{"formula": "monoclinic Ag3BiRu2S6O24", "sg": "C2", "xc": "r2SCAN+U", "largest atomic moment [μB]": 0.66, "magnetisation [T]": 0.00, "lead of parallel spins over the best other order [meV per magnetic atom]": -3}
{"formula": "In2GeTe6", "sg": "C2/c", "xc": "r2SCAN+rVV10", "energy of formation [eV per atom]": -0.15}
{"formula": "triclinic TcTaSn15Zr7O48(1-11)", "sg": "P1", "xc": "r2SCAN meta-GGA", "surface energy [J/m²]": 1.16}
{"formula": "GaTiO3F", "sg": "P4/m", "xc": "r2SCAN meta-GGA", "net moment [μB per atom]": 0.00}
{"formula": "LiSrYbAlSbSe2", "sg": "R-3m", "xc": "r2SCAN meta-GGA", "energy of formation [eV per atom]": -1.48}
{"formula": "rhombohedral Cu3YS3", "sg": "R-3", "xc": "r2SCAN meta-GGA", "density [g/cm³]": 5.10, "energy above competing phases [meV/atom]": -3, "cohesive energy [eV/atom]": 4.54, "expt.": "Cu3YS3 (trigonal, P-3): density = 4.7 g/cm³ (pycnometric)"}
{"formula": "Sc3As", "sg": "Pnma", "xc": "r2SCAN meta-GGA", "shear modulus [GPa]": 47, "Young's modulus [GPa]": 117}
{"formula": "monoclinic CrSb2O6", "sg": "C2/c", "xc": "r2SCAN+U", "density [g/cm³]": 6.31, "energy above competing phases [meV/atom]": 29}
{"formula": "orthorhombic NiFe2Ti2Si", "sg": "Cmcm", "xc": "r2SCAN meta-GGA", "volume [Å³ per atom]": 12.7}
{"formula": "monoclinic BiRh2Sb(001)", "sg": "P21/m", "xc": "r2SCAN meta-GGA", "remark": "on (001), next to Rh", "barrier to splitting adsorbed H2 in r2SCAN [eV]": 0.10, "transition-state energy for splitting H2 in r2SCAN [eV]": -0.10, "energy of H2's fragments side by side in r2SCAN [eV]": -0.15}
{"formula": "Ca3PbSnAs2Se2", "sg": "R-3m", "xc": "r2SCAN+rVV10", "volume [Å³ per atom]": 27.0}
{"formula": "tetragonal AlCuNi2(110)", "sg": "I4/mmm", "case": "NM calculation", "xc": "r2SCAN meta-GGA", "work function [eV]": 4.09}
{"formula": "cubic BePd2Ti", "sg": "Fm-3m", "xc": "r2SCAN meta-GGA", "density [g/cm³]": 8.21, "energy above competing phases [meV/atom]": 85, "cohesive energy [eV/atom]": 4.67, "states at Fermi level [per eV per atom]": 0.63}
{"formula": "LiPrSi2O6", "sg": "C2/c", "xc": "r2SCAN meta-GGA", "volume [Å³ per atom]": 11.6}
{"formula": "GeSiO4", "sg": "P3121", "xc": "r2SCAN meta-GGA", "hole self-trapping energy [eV]": 0.80, "depth of the self-trapped hole's level [eV]": 2.15}
{"formula": "rhombohedral boron arsenide (BAs)", "sg": "R3m", "xc": "r2SCAN+rVV10", "bulk modulus [GPa]": 144, "expt.": "BAs (zinc blende, F-43m): bulk modulus = 148 GPa"}
{"formula": "orthorhombic Zr6SiSb2", "sg": "Immm", "xc": "r2SCAN meta-GGA", "volume [Å³ per atom]": 21.6}
{"formula": "rhombohedral Ac2AsSe", "sg": "R-3m", "xc": "r2SCAN meta-GGA", "shear modulus [GPa]": 36, "Young's modulus [GPa]": 92}
{"formula": "Nd2CuInS5", "sg": "Pnma", "xc": "HSE06 hybrid DFT", "remark": "4f levels left out", "calculated least direct gap [eV]": 1.89, "calculated band gap with spin-orbit coupling [eV]": 1.86}
{"formula": "rhombohedral Ni16Nb6Ge3As4", "sg": "R-3m", "xc": "r2SCAN meta-GGA", "density [g/cm³]": 9.02, "energy above competing phases [meV/atom]": 73, "cohesive energy [eV/atom]": 5.03, "states at Fermi level [per eV per atom]": 0.55}
{"formula": "triclinic La7Ni8InO32", "sg": "P1", "xc": "r2SCAN+U", "volume [Å³ per atom]": 12.7}
{"formula": "orthorhombic Pd9BaK5Se12", "sg": "Fmm2", "xc": "r2SCAN meta-GGA", "energy of formation [eV per atom]": -0.85}
{"formula": "monoclinic NbMg6Sb2N9", "sg": "C2/m", "xc": "the study of doping limits (r2SCAN+rVV10, against HSE06's band edges)", "p-type doping limit above the valence-band top [eV]": 0.92, "n-type doping limit below the conduction-band bottom [eV]": 1.37, "lower doping limit [eV]": 0.92}
{"formula": "rhombohedral ordered In0.5Ga0.5F3", "sg": "R-3", "xc": "r2SCAN+rVV10, averaged at 300 K", "mean hole mass [mₑ]": 6.01}
{"formula": "monoclinic Pt4Co5Mn", "sg": "C2", "case": "transition: Curie", "xc": "r2SCAN disordered spins", "mean-field Curie temperature from disordered spins [K]": 1435}
{"formula": "triclinic MoSnO4F2", "sg": "P-1", "xc": "r2SCAN+rVV10", "net moment [μB per atom]": 0.00}
{"formula": "Re3TcC2", "sg": "Pmn21", "case": "rich: C", "xc": "r2SCAN meta-GGA", "surface energy of the lowest termination of the easiest face at the C-rich limit [J/m²]": 3.66, "work function of the lowest termination of the easiest face at the C-rich limit [eV]": 4.94}
{"formula": "ZnBeSi2N4", "sg": "Pmc21", "xc": "a search for surface states (r2SCAN)", "calculated part of the gap that surface states fill [eV]": 0.30, "calculated reach of filled surface states into the gap [eV]": 0.18, "calculated reach of empty surface states into the gap [eV]": 0.12}
{"formula": "cubic PdMgSe", "sg": "F-43m", "xc": "r2SCAN meta-GGA", "net moment [μB per atom]": 0.00}
{"formula": "fct PtCo", "case": "neutral missing cobalt atom", "xc": "r2SCAN meta-GGA", "change of the net moment by a vacancy [μB]": -1.92}
{"formula": "trigonal tantalum(IV) sulfide (TaS2)", "sg": "P-3", "xc": "r2SCAN+rVV10", "barrier to sliding [meV/Å²]": 2.55, "barrier to sliding, at the harder gap if there are two [meV/Å²]": 2.55}
{"formula": "orthorhombic Ga2Nb", "sg": "Pnma", "xc": "r2SCAN meta-GGA", "shear modulus [GPa]": 88, "Young's modulus [GPa]": 220}